First-principles data

Ti5SnN6 [C2/m] by PET-OMat-S (machine-learned potential) -> shear modulus (Hill average) 106.7 GPa, Young's modulus (Hill average) 277.9 GPa, Poisson's ratio (Hill average) 0.303, longitudinal speed of sound in a polycrystal 7.921 km/s, transverse speed of sound in a polycrystal 4.213 km/s, elastic Debye temperature 646.7 K
B2S2Te [I41md] by PET-OMat-S (machine-learned potential) -> shear modulus (Hill average) 55.54 GPa, Young's modulus (Hill average) 133.3 GPa, elastic constant C11 161.2 GPa, elastic constant C12 36.13 GPa, elastic constant C13 30.15 GPa, elastic constant C33 151.4 GPa
Pd9In2Sn [P-3m1] by PET-OMat-S (machine-learned potential) -> shear modulus (Hill average) 40.42 GPa, Young's modulus (Hill average) 110.7 GPa, elastic constant C11 211.9 GPa, elastic constant C12 112.4 GPa, elastic constant C13 98.59 GPa, elastic constant C33 225.5 GPa
CoMo [Pm3̄m] by r²SCAN (remark: not the ground state; doubtful) -> shear modulus (Hill average) 51.32 GPa, Young's modulus (Hill average) 143.6 GPa, elastic constant C11 245.0 GPa, elastic constant C12 231.8 GPa, elastic constant C44 140.8 GPa, Poisson's ratio (Hill average) 0.399
ordered Ge₂SbBr₀.₅I₀.₅ [Cm] by PET-MAD-S 1.6 (machine-learned potential) -> shear modulus (Hill average) 17.05 GPa, Young's modulus (Hill average) 43.34 GPa
CdZnCl4 [P2/m] by PBE+D3(BJ) -> shear modulus (Hill average) 10.94 GPa, Young's modulus (Hill average) 28.41 GPa, Poisson's ratio (Hill average) 0.298
Ni₂Co₃Si₁₀ [R3̄m] by PET-OMat-S (machine-learned potential) -> shear modulus (Hill average) 55.17 GPa, Young's modulus (Hill average) 148.2 GPa, elastic constant C11 239.1 GPa, elastic constant C12 120.9 GPa, elastic constant C13 112.6 GPa, elastic constant C33 243.7 GPa
cinnabar-type HgSe by LDA -> shear modulus (Hill average) 19.13 GPa, Young's modulus (Hill average) 50.11 GPa, Poisson's ratio (Hill average) 0.310 [measured: HgSe (F-43m): shear modulus 14.8 GPa (isotropic average of measured elastic constants), Poisson's ratio 0.361 (isotropic average of measured elastic constants)]
3C-SiC [F4̄3m] by GFN1-xTB (tight binding) -> shear modulus (Hill average) 137.3 GPa, Young's modulus (Hill average) 336.7 GPa, energy relative to the P3m1 structure -16.79 meV/atom, Poisson's ratio (Hill average) 0.226, Vickers hardness (empirical estimate) 20.74 GPa [measured: shear modulus 192 GPa (zinc blende (3C, beta), quoted earlier experiment), Young's modulus 400 GPa (β, ceramic), Poisson's ratio 0.19 (β), microindentation hardness 2500 kgf/mm², or 24.52 GPa (β, cubic)]
CdP₄ [P2₁/c] by SevenNet-l3i5 (machine-learned potential) -> shear modulus (Hill average) 16.29 GPa, Young's modulus (Hill average) 44.58 GPa, Poisson's ratio (Hill average) 0.368, longitudinal speed of sound in a polycrystal 4.577 km/s, transverse speed of sound in a polycrystal 2.088 km/s, elastic Debye temperature 253.9 K
Sn₄C₃Ge [P4̄3m] by r²SCAN -> shear modulus (Hill average) 63.13 GPa, Young's modulus (Hill average) 157.2 GPa, elastic constant C11 162.8 GPa, elastic constant C12 72.66 GPa, elastic constant C44 79.13 GPa, Poisson's ratio (Hill average) 0.245
alpha-quartz SiO₂ [P3₂21] by r²SCAN -> shear modulus (Hill average) 43.95 GPa, Young's modulus (Hill average) 95.27 GPa, energy relative to the C2221 structure -8.56 meV/atom [measured: shear modulus 45 GPa (quartz), Young's modulus 76 GPa (quartz, single crystal, whisker, along whisker axis)]
zinc blende AlP, in the GaP lattice by GFN1-xTB (tight binding) -> shear modulus (Hill average) 35.66 GPa, Young's modulus (Hill average) 88.25 GPa, elastic constant C11 89.34 GPa, elastic constant C12 39.34 GPa, elastic constant C44 45.25 GPa, Poisson's ratio (Hill average) 0.237
Cu6RuPdN2 [P4/mmm] by SevenNet-l3i5 (machine-learned potential) -> shear modulus (Hill average) 50.31 GPa, Young's modulus (Hill average) 138.8 GPa, elastic constant C11 278.6 GPa, elastic constant C12 156.4 GPa, elastic constant C13 145.9 GPa, elastic constant C33 271.6 GPa
VAlAg₄O₆ [F222] by SevenNet-l3i5 (machine-learned potential) -> shear modulus (Hill average) 30.43 GPa, Young's modulus (Hill average) 82.29 GPa
AlIn₂YN₄ [I4/mmm] by PET-OMAD-S (machine-learned potential) -> shear modulus (Hill average) 112.7 GPa, Young's modulus (Hill average) 278.5 GPa, elastic constant C11 280.7 GPa, elastic constant C12 92.59 GPa, elastic constant C13 121.8 GPa, elastic constant C33 370.3 GPa
ordered Ga₃.₅Al₀.₅N₃Sb [Pm] by MACE-MPA-0 (machine-learned potential) -> shear modulus (Hill average) 35.91 GPa, Young's modulus (Hill average) 91.83 GPa
Ba2FeTaO6 [P4/mmm] by PET-OMat-S (machine-learned potential) -> shear modulus (Hill average) 91.73 GPa, Young's modulus (Hill average) 226.6 GPa, elastic constant C11 291.1 GPa, elastic constant C12 91.35 GPa, elastic constant C13 86.67 GPa, elastic constant C33 194.5 GPa
PbSnI6 [R3] by PET-OMat-S+D3(BJ) (machine-learned potential) -> shear modulus (Hill average) 5.97 GPa, Young's modulus (Hill average) 15.37 GPa, elastic constant C11 21.77 GPa, elastic constant C12 8.13 GPa, elastic constant C13 7.39 GPa, elastic constant C33 19.15 GPa
SnSe2 [I-42d], on the lattice of GeSe2 by PBE -> shear modulus (Hill average) 7.14 GPa, Young's modulus (Hill average) 19.27 GPa, elastic constant C11 37.58 GPa, elastic constant C12 6.20 GPa, elastic constant C13 24.35 GPa
B₃Al₂Sb₅ [C2] by MACE-MPA-0 (machine-learned potential) -> shear modulus (Hill average) 30.65 GPa, Young's modulus (Hill average) 81.36 GPa, Poisson's ratio (Hill average) 0.327, Vickers hardness (empirical estimate) 4.628 GPa, longitudinal speed of sound in a polycrystal 4.813 km/s, transverse speed of sound in a polycrystal 2.439 km/s
PbZrBa₂O₆ [P4/mmm] by MACE-MPA-0 (machine-learned potential) -> shear modulus (Hill average) 64.83 GPa, Young's modulus (Hill average) 164.6 GPa, Poisson's ratio (Hill average) 0.270, longitudinal speed of sound in a polycrystal 5.428 km/s, transverse speed of sound in a polycrystal 3.048 km/s, elastic Debye temperature 401.4 K
TiTaO₄ [P2₁/c] by MACE-MPA-0 (machine-learned potential) -> shear modulus (Hill average) 83.09 GPa, Young's modulus (Hill average) 222.4 GPa
ordered Sn₀.₂Si₀.₈C [Imm2] by GFN1-xTB (tight binding) -> shear modulus (Hill average) 121.1 GPa, Young's modulus (Hill average) 301.0 GPa, Poisson's ratio (Hill average) 0.242, Vickers hardness (empirical estimate) 18.29 GPa, longitudinal speed of sound in a polycrystal 9.248 km/s
Sb2S3 [R-3m] by SevenNet-l3i5+D3(BJ) (machine-learned potential) -> shear modulus (Hill average) 21.56 GPa, Young's modulus (Hill average) 56.57 GPa, elastic constant C11 89.73 GPa, elastic constant C12 39.76 GPa, elastic constant C13 38.18 GPa, elastic constant C33 55.05 GPa
AgScRb₂Cl₆ [P4/mmm] by PET-OMat-S (machine-learned potential) -> shear modulus (Hill average) 8.07 GPa, Young's modulus (Hill average) 21.47 GPa, elastic constant C11 24.60 GPa, elastic constant C12 15.11 GPa, elastic constant C13 16.27 GPa, elastic constant C33 58.55 GPa
ZrCaP₂ [R3̄m] by MACE-MPA-0 (machine-learned potential) -> shear modulus (Hill average) 55.43 GPa, Young's modulus (Hill average) 134.1 GPa, elastic constant C11 154.0 GPa, elastic constant C12 34.30 GPa, elastic constant C13 45.87 GPa, elastic constant C33 132.6 GPa
In₃Sc₄N₇ [R3m] by PET-OMAD-S (machine-learned potential) -> shear modulus (Hill average) 115.4 GPa, Young's modulus (Hill average) 287.6 GPa, energy relative to the R-3m order with 14% unlike pairs 8.283 meV/atom, Poisson's ratio (Hill average) 0.246, longitudinal speed of sound in a polycrystal 7.381 km/s, transverse speed of sound in a polycrystal 4.285 km/s
Ga₃Mg [Pm3̄m], in the LuGa₃ lattice by MACE-MPA-0 (machine-learned potential) -> shear modulus (Hill average) 10.94 GPa, Young's modulus (Hill average) 30.47 GPa, elastic constant C11 61.53 GPa, elastic constant C12 40.31 GPa, elastic constant C44 11.16 GPa, Poisson's ratio (Hill average) 0.393
ordered In₀.₇₅Ga₀.₂₅P₀.₇₅Sb₀.₂₅ [Pmm2] by PET-MAD-S 1.6 (machine-learned potential) -> shear modulus (Hill average) 31.14 GPa, Young's modulus (Hill average) 79.61 GPa
CrZrHfN₃ [I4mm] by MACE-MPA-0 (machine-learned potential) -> shear modulus (Hill average) 101.2 GPa, Young's modulus (Hill average) 266.2 GPa, elastic constant C11 386.6 GPa, elastic constant C12 177.1 GPa, elastic constant C13 148.3 GPa, elastic constant C33 448.3 GPa
Ni₃Fe₅ [C222] by SevenNet-0 (machine-learned potential) -> shear modulus (Hill average) 41.04 GPa, Young's modulus (Hill average) 111.1 GPa, Poisson's ratio (Hill average) 0.354, longitudinal speed of sound in a polycrystal 4.670 km/s, transverse speed of sound in a polycrystal 2.222 km/s, elastic Debye temperature 330.9 K